Q: What does DFT (r2SCAN) give for cubic lanthana in No. 206 (+2.4% biaxial (111) strain at constant perpendicular cell length)?
A: The mean distance to the nearest neighbour is 2.452 Å, the shortest distance from La to its first shell of neighbours is 2.434 Å and the longest distance from La to its first shell of neighbours is 2.527 Å.

Q: What does DFT (LDA) give for η2-AlCu in C2/m?
A: The shortest distance from Cu to its first shell of neighbours is 2.349 Å and the longest distance from Cu to its first shell of neighbours is 2.724 Å.

Task: estimate the DFT (PBE) result for AsGaInP in No. 160.
Answer: energy of formation -0.29 eV/atom

Task: estimate the optB88-vdW result for MoS8TaW2 in No. 156 (remark: doubtful).
Answer: density of states within about 0.4 eV of the Fermi level 0.176 states/eV per atom

Task: estimate the SCAN result for AlCTaTi in No. 160 (remark: doubtful: it includes the strain energy of another functional's geometry).
Answer: energy of formation -0.65 eV/atom

Task: estimate the DFT (PBEsol) result for Ga5BP6 in Cm.
Answer: hole mass (harmonic mean over directions) 0.244 m_e, shear modulus (Hill average) 61.24 GPa, Young's modulus (Hill average) 150.9 GPa, Poisson's ratio (Hill average) 0.232 and Vickers hardness (empirical estimate) 9.247 GPa

Q: What does Stillinger-Weber (force field) give for HgZnTe2 in P3m1 (-0.75% biaxial strain in the (0001) plane)?
A: The energy relative to the unstrained cell is 0.937 meV/atom and the mean in-plane stress, positive in tension is -0.642 GPa.

Task: estimate the PET-OMAD-S (machine-learned potential) result for Cd2Se3Zn in No. 156.
Answer: volume 26.2 Å³/atom

Q: What does DFT (LDA) give for Ge4Si3Sn in No. 160 (ε_biax = -1.2% in the (10-10) plane)?
A: The volume is 22.1 Å³/atom.

Task: estimate the PBE+D3(BJ) result for AgCu2Sn in No. 6.
Answer: theoretical band gap 0.00 eV

Q: What does DFT (PBE) give for TiAl3-type Pd3V (remark: not the ground state)?
A: The density of states within about 0.2 eV of the Fermi level is 0.853 states/eV per atom, the mean Fermi velocity is 2.851 10⁵ m/s, the spin polarisation near the Fermi level is 34.75 %, the largest spin moment on one atom is 0.625 μB, the Drude plasma energy (mean over directions) is 4.060 eV and the Drude plasma energy (in the basal plane) is 4.306 eV.

Task: estimate the PBE+D3(BJ) result for S4TaW in No. 164 (ε_biax = +2.4% in the (0001) plane) (remark: doubtful).
Answer: density of states within about 0.4 eV of the Fermi level 0.325 states/eV per atom

When HgTe (zinc blende, F-43m) is measured, the highest zone-centre phonon is 116 cm⁻¹ (film, 1.5 K, resonant Raman scattering).
Task: estimate the DFT (r2SCAN) result for cinnabar mercury telluride (+2.25% biaxial (0001) strain at constant perpendicular cell length) (remark: without LO-TO splitting).
Answer: top optical phonon 180 cm-1

Task: estimate the DFT (r2SCAN) result for Hf3O8Si in No. 215.
Answer: theoretical smallest direct gap 4.871 eV

Task: estimate the DFT (r2SCAN) result for FeIrPt2 in No. 225.
Answer: net moment 0.82 μB/atom

Task: estimate the WC result for Ga6HfW in No. 12.
Answer: density of states within about 0.2 eV of the Fermi level 0.368 states/eV per atom

Q: What does DFT (PBEsol) give for CNNb2 in No. 166 (-2.25% biaxial (0001) strain at constant perpendicular cell length)?
A: The mean distance to the nearest neighbour is 2.164 Å, the shortest distance from C to its first shell of neighbours is 2.160 Å and the longest distance from C to its first shell of neighbours is 2.191 Å.

Q: What does DFT (PBEsol) give for AgAlCu2 in No. 44 (uniaxial strain ε = -0.8% along [001])?
A: The density of states within about 0.4 eV of the Fermi level is 0.289 states/eV per atom and the uniaxial stress, positive in tension is -0.685 GPa.

Task: estimate the PW91 result for a nanosheet of gallium(II) sulfide.
Answer: mean electron mass 0.22 m_e

Q: What does DFT (PBEsol) give for FeCo4Ni3 in P-4m2?
A: The density of states within about 0.2 eV of the Fermi level is 0.861 states/eV per atom, the spin polarisation near the Fermi level is -65.06 % and the largest spin moment on one atom is 2.671 μB.

As measured, CuCl (F-43m) has an electron mass of 0.43 m_e (experimental value from a literature table).
Task: estimate the DFT (PBE) result for zinc-blende copper(I) chloride in No. 216.
Answer: mean electron mass 0.22 m_e

Q: What does DFT (PBE) give for GeMg2O6Si in No. 146 (+3% shear deformation between [11-20] and [0001])?
A: The energy relative to the unstrained cell is 2.291 meV/atom and the shear stress is 2.551 GPa.

Experimentally, unstrained YCrO3 (orthorhombic perovskite, Pnma) has an ordered moment of 2.45 μB (for Cr, 12 K, neutron powder diffraction).
Task: estimate the DFT (LDA) result for yttrium chromite in No. 167 (ε_biax = -1.5% in the (0001) plane).
Answer: largest spin moment on one atom 2.444 μB

Q: What does DFT (PBEsol) give for KMgP in No. 129 (ε_biax = -1.5% in the (110) plane)?
A: The volume is 23.9 Å³/atom.

Q: What does GFN1-xTB (tight binding) give for GeSi2Sn in No. 115 (uniaxial strain ε = -1.6% along [110])?
A: The volume is 24.8 Å³/atom.

Task: estimate the DFT (PBEsol) result for GeO4Si in No. 4 (ε_biax = +1.5% in the (001) plane).
Answer: volume 15.0 Å³/atom

Task: estimate the PBE+U result for F7FeNa2Zn in No. 46.
Answer: volume 13.4 Å³/atom

Task: estimate the PBEsol+D3(BJ) result for GaInSSe in No. 160 (ε_biax = -0.8% in the (0001) plane).
Answer: theoretical smallest direct gap 0.844 eV

Q: What does DFT (PBEsol) give for NiSe in P42/mmc (+3% uniaxial strain along [001], other dimensions held)?
A: The mean Fermi velocity is 1.821 10⁵ m/s, the energy relative to the unstrained cell is 9.613 meV/atom and the uniaxial stress, positive in tension is 5.300 GPa.

Q: What does DFT (LDA) give for HgMgS2 in No. 160 (ε_biax = +1.5% in the (0001) plane)?
A: The energy relative to the unstrained cell is 3.203 meV/atom and the mean in-plane stress, positive in tension is 1.573 GPa.

Measurements on unstrained LiInTe2 (chalcopyrite, I-42d) find a = 6.398, c = 12.46 Å. Measurements on unstrained LiInTe2 (tetragonal, I-42d) find a density of 4.87 g/cm³.
Q: What does DFT (PBE) give for chalcopyrite LiInTe2 in I-42d (+4.5% biaxial strain in the (001) plane)?
A: The lattice constant a is 6.812 Å, the lattice constant c is 12.09 Å, the density is 4.463 g/cm³, the mean distance to the nearest neighbour is 2.841 Å, the shortest distance from In to its first shell of neighbours is 2.838 Å and the longest distance from In to its first shell of neighbours is 2.838 Å.

Task: estimate the WC result for PbSeTeZn in No. 156.
Answer: hole mass (harmonic mean over directions) 0.376 m_e